Simulation summary

Task: estimate the MS2 result for FePS3 in C2/m, no. 12.
Answer: Fe spin moment 0.00 μ_B
Experiment gives it an ordered moment of 4.52 μB (monoclinic layered, single crystal, for Fe, 2 K, single-crystal neutron diffraction).

Task: estimate the BLYP result for inverse spinel MgFe2O4 in Imma, no. 74.
Answer: Fe spin moment 3.45 μ_B
Experiment gives MgFe2O4 (spinel, Fd-3m) an ordered moment of 2.48 μB (for Fe, Fe3+ on octahedral B site, 14 mol% Mg on A sites, neutron diffraction).

Task: estimate the DFT-HSE06 result for FeGe2 in I4/mcm.
Answer: Fe spin moment 2.67 μ_B
Experimentally, FeGe2 (I4/mcm) has an ordered moment of 1 μB (for Fe, 4.2 K, approximate).

Q: What does MS2 give for marcasite-type FeSe2 in Pnnm?
A: The Fe spin moment is 0.00 μ_B.

Task: estimate the r2SCANh result for theta-Fe4Al13 in C2/m.
Answer: Fe spin moment 1.94 μ_B

Q: What does r2SCAN+D4 give for FeSO4 in Pnma?
A: The Fe spin moment is 3.38 μ_B.
Experimentally, FeSO4 (CrVO4 type, Cmcm) has an ordered moment of 4.1 μB (for Fe).

Q: What does optB88-vdW give for LaFe4Sb12 in Im-3, no. 204?
A: The Fe spin moment is 0.32 μ_B.

Q: What does vdW-DF-cx give for isoferroplatinum (FePt3)?
A: The Fe spin moment is 3.30 μ_B and the Pt spin moment is 0.15 μ_B.
When it is measured, the ordered moment is 3.3 μB (for Fe).

Task: estimate the RPBE result for LuFe2O4 in R-3m.
Answer: Fe spin moment 3.42 μ_B

Task: estimate the vdW-DF-cx result for L12 FeNi3.
Answer: Fe spin moment 2.86 μ_B and Ni spin moment 0.67 μ_B
Experiment gives FeNi3 (Pm-3m) an ordered moment of 2.99 μB (Cu3Au type, for Fe, ordered state) and an ordered moment of 0.62 μB (for Ni, neutron diffraction).

Task: estimate the PBE0 result for monoclinic Bi3FeMo2O12.
Answer: Fe spin moment 3.88 μ_B

Task: estimate the DFT-HSE06 result for cementite (Fe3C).
Answer: Fe spin moment 2.92 μ_B

Q: What does PBE+U give for orthorhombic CuFe2S3?
A: The Fe spin moment is 3.36 μ_B.
Measurements on it find an ordered moment of 3.2 μB (orthorhombic cubanite, single crystal, for Fe, neutron diffraction).

Task: estimate the r2SCAN+D4 result for Fe3Al2Si4 in Cmcm, no. 63.
Answer: Fe spin moment 0.00 μ_B

Task: estimate the DFT (LDA) result for D03 Fe3Ga in Fm-3m.
Answer: Fe spin moment 2.29 μ_B
In the lab, it shows an ordered moment of 1.7 μB (for Fe).

Q: What does r2SCAN+D3 give for chalcopyrite AgFeSe2 in I-42d, no. 122?
A: The Fe spin moment is 3.42 μ_B.

Task: estimate the r2SCAN0 result for TmFeO3 in Pnma (remark: 4f moments left out).
Answer: Fe spin moment 4.05 μ_B

Task: estimate the PBE+D3 result for orthorhombic YFeO3 in Pnma, no. 62.
Answer: Fe spin moment 3.51 μ_B

Task: estimate the BLYP result for berthierite (FeSb2S4) in Pnma, no. 62 (remark: it relaxed far from the starting structure).
Answer: Fe spin moment 3.00 μ_B

Task: estimate the PBE0 result for PbFe12O19 in P63/mmc, no. 194.
Answer: Fe spin moment 4.00 μ_B and O spin moment 0.39 μ_B

Task: estimate the PBEsol with its own U and V result for Fe2GeO4 in Fd-3m (on the r2SCAN+U structure).
Answer: Fe spin moment 3.46 μ_B
In experiments on it, the ordered moment is 4.05 μB (for Fe, 1.8 K, neutron powder diffraction).

Task: estimate the DFT-PBEsol result for Fe2P in P-62m, no. 189.
Answer: Fe spin moment 1.69 μ_B
Experimentally, Fe2P (P-62m) has an ordered moment of 2.2 μB (for Fe, the largest, at the site with five P neighbours, by neutron diffraction).

Q: What does revTPSS give for szomolnokite (FeSO4·H2O) in C2/c?
A: The Fe spin moment is 3.37 μ_B.

Task: estimate the LAK result for orthorhombic LuFeO3.
Answer: Fe spin moment 3.90 μ_B
When LuFeO3 (P63cm) is measured, the ordered moment is 2.84 μB (for Fe, 6 K, neutron diffraction).

Task: estimate the vdW-DF3-opt2 result for XA-type Fe2CoSi.
Answer: Fe spin moment 2.61 μ_B and Co spin moment 1.04 μ_B

Q: What does vdW-DF-cx give for beta-FeB in Pnma?
A: The Fe spin moment is 1.16 μ_B.
Experimentally, it has an ordered moment of 1.1 μB (for Fe, 4 K, magnetisation).

Q: What does HSEsol give for frohbergite (FeTe2)?
A: The Fe spin moment is 0.00 μ_B.

Q: What does DFT-PBE give for Fe2B2O5 in P-1, no. 2?
A: The Fe spin moment is 3.36 μ_B.

Q: What does BLYP give for FeBr2 in P-3m1, no. 164 (remark: it relaxed far from the starting structure)?
A: The Fe spin moment is 3.49 μ_B.
Experimentally, it has an ordered moment of 4.4 μB (CdI2 type, for Fe, extrapolated to 0 K).

Task: estimate the r2SCAN with its own U and V result for BaFe12O19 in P63/mmc, no. 194 (on the r2SCAN+U structure).
Answer: Fe spin moment 4.01 μ_B
In the lab, it shows an ordered moment of 4.27 μB (single crystal, for Fe, 4 K, single-crystal neutron diffraction).

Task: estimate the vdW-DF3-opt2 result for rhombohedral BiFeO3 in R3c, no. 161.
Answer: Fe spin moment 3.42 μ_B
When it is measured, the ordered moment is 4.11 μB (rhombohedrally distorted perovskite, single crystal, for Fe).

Task: estimate the rVV10 result for schafarzikite (FeSb2O4).
Answer: Fe spin moment 3.38 μ_B
In experiments on FeSb2O4 (P42/mbc), the ordered moment is 3.8 μB (for Fe, 4.2 K, neutron powder diffraction).